Pb2CuMgO4 (P4/mmm) / LDA+U / density of states within about 0.2 eV of the Fermi level 0.109 states/eV per atom
Cd3In2SnO8 (Cm), biaxial ε_∥ = +1.6%, (010) plane / mBJ / calculated smallest direct gap 1.961 eV
Sn5SSeTe3 (I4mm), +2% biaxial strain in the (110) plane / GGA-PBE / energy relative to the unstrained cell 6.036 meV/atom / mean in-plane stress, positive in tension 1.484 GPa
PdNi9Al2 (P4/mmm) / WC / density of states within about 0.4 eV of the Fermi level 1.146 states/eV per atom / spin polarisation near the Fermi level -33.27 % / largest spin moment on one atom 0.509 μB
Al2TeSe (P3m1) / r²SCAN+D3(BJ) / bulk modulus 27 GPa
Pt3Sb (I4/mmm), +1.5% [100]/[001] shear strain / GGA-PBEsol / calculated band gap 0.0 eV
alpha′-Ag3In (Pm-3m) / revPBE / volume 20 Å³ per atom [observed: volume 17.79 Å³/atom (diffraction)]
NaBiS2 (sodium bismuth sulfide) (R-3m) / GGA-PBEsol / lattice constant a 4.013 Å / lattice constant c 20.16 Å / density 5.245 g/cm³ / mean distance to the nearest neighbour 2.841 Å / shortest distance from S to its first shell of neighbours 2.819 Å / longest distance from S to its first shell of neighbours 2.907 Å
Ga3AlO6 (R3), +2.4% uniaxial strain along [11-20] / GGA-PBEsol (remark: doubtful) / hole mass (harmonic mean over directions) 1.440 m_e
K4AgAuSbAs (Cm) / SevenNet-0 (machine-learned potential) / formation energy -0.5 eV per atom
HfSi2N4 (Cc) / r²SCAN / volume 11 Å³ per atom
Fe4Co3Pd (Im-3m) / SevenNet-l3i5 (machine-learned potential) / formation energy 0.0 eV per atom
MgY2NiAg (Cmmm), biaxial ε_∥ = +4.5%, (100) plane / PET-OMat-S (machine-learned potential) / volume 24 Å³ per atom
CuSbCl4 (C2/m) / PET-OMAD-S+D3(BJ) (machine-learned potential) (remark: without LO-TO splitting) / highest zone-center phonon frequency 253 cm⁻¹
ScInN2 (R-3m), (0001)-plane biaxial strain: +1.5%, cell clamped out of plane / AM05 (remark: without LO-TO splitting) / highest zone-center phonon frequency 553 cm⁻¹
CuGaSe2 (Pmn21), +1% biaxial strain in the (100) plane / PET-MAD-S 1.6 (machine-learned potential) / volume 22 Å³ per atom [observed: unstrained CuGaSe2 (I-42d): volume 21.76 Å³/atom (293 K, diffraction)]
MoW2 (I4/mmm), with the lattice vectors of NbW2 / GGA-PBEsol / density of states within about 0.2 eV of the Fermi level 0.531 states/eV per atom / mean Fermi velocity 6.961 10⁵ m/s / Drude plasma energy (mean over directions) 7.459 eV / Drude plasma energy (in the basal plane) 7.481 eV / Drude plasma energy (along c) 7.414 eV / resistivity times mean free path, ρλ (mean over directions) 7.804 10⁻¹⁶ Ω m²
alpha-Ti (P63/mmc), -1.6% biaxial strain in the (10-10) plane / MEAM (force field) / energy relative to the unstrained cell 5.315 meV/atom / mean in-plane stress, positive in tension -3.077 GPa
Mo2Co (Fm-3m) / GGA-PBEsol / volume 15 Å³ per atom
CdCO3 (cadmium carbonate) (R-3c), with the lattice vectors of ZnCO3 / HSE06@PBE / calculated band gap 5.5 eV
NaMgSb (P4/nmm) / GGA-PBE / formation energy -0.5 eV per atom
Si5C4Sn (R3m), P = 20 GPa / MACE-MPA-0 (machine-learned potential) / volume 11 Å³ per atom
Zr5SiSn3 (P63/mcm) / r²SCAN / density 7.282 g/cm³ / mean distance to the nearest neighbour 2.847 Å / lattice constant a 8.677 Å / lattice constant c 5.878 Å / mean distance from the Si site to its 8 nearest neighbours 2.742 Å
LiCuBr2, freestanding sheet, +0.5% in-plane uniaxial strain perpendicular to the shortest lattice vector / HSE06+D3(BJ) (remark: doubtful: the reference from which the result counts may be unsound) / electron affinity 2.7 eV